Simulation summary

Q: What does optB88-vdW give for AgSbHf₂O₆ in #146 (remark: doubtful: it relaxed to a cell whose proportions differ from the given one's by over 8%)?
A: The ΔH_f is -2.59 eV atom⁻¹.

Q: What does DFT (LDA) give for NbW₇ in #115 (+0.8% axial strain in the [100] direction) (remark: doubtful)?
A: The average DOS within approximately ±0.2 eV of the Fermi level is 0.452 states/eV per atom.

Task: estimate the DFT-PBE result for MoWN₂ in #25 (-1.5% axial strain in the [001] direction).
Answer: average volume per atom 10.2 Å3/atom

Q: What does DFT-r2SCAN give for HfAl in P-6m2 (on the lattice of TiAl) (remark: without LO-TO splitting)?
A: The highest optical phonon frequency at Γ is 382 1/cm.

Task: estimate the DFT-PBEsol result for ZnMgO₂ in #156.
Answer: theoretical E_g 1.73 eV
In the lab, ZnMgO2 (alloy, P63mc) shows a band gap of 4.5 eV (film).

Q: What does DFT-PBEsol give for manganese disulfide in #205?
A: The lattice parameter a is 5.437 Å, the ρ is 4.919 g/cm3 and the avg. NN distance r_NN is 2.255 Å.
Experiment gives MnS2 (hauerite, Pa-3) a density of 3.46 g/cm³ (specific gravity).

Task: estimate the DFT-r2SCAN result for cesium lead bromide in #140.
Answer: average volume per atom 40.5 Å3/atom
In experiments on CsPbBr3 (Pnma), the volume is 39.66 Å³/atom (293 K, diffraction).

Q: What does DFT-r2SCAN give for tetragonal tungsten trioxide in #129?
A: The lowest zone-centre optic mode frequency (negative when imaginary) is -155.9 1/cm.

Task: estimate the DFT-PBEsol result for Sn₄Cu₃Au in #12 (-2.25% equibiaxial strain in (001), other strain components zero).
Answer: avg. NN distance r_NN 2.548 Å, shortest center-to-vertex distance in the Sn coordination polyhedron 2.602 Å and maximum distance from Sn to its first-shell neighbors 2.775 Å

Task: estimate the DFT-PBE result for copper indium oxide in #156.
Answer: average volume per atom 14.4 Å3/atom
Experimentally, CuInO2 (R-3m) has a volume of 13.60 Å³/atom (diffraction).

Task: estimate the SevenNet-l3i5 (machine-learned potential) result for Zn₂CdMg₃Te₆ in #6.
Answer: average volume per atom 33.2 Å3/atom

Task: estimate the DFT-PBE result for PbSiCSn in #156 (pressurized to 1.5 GPa).
Answer: average DOS within approximately ±0.4 eV of the Fermi level 0.339 states/eV per atom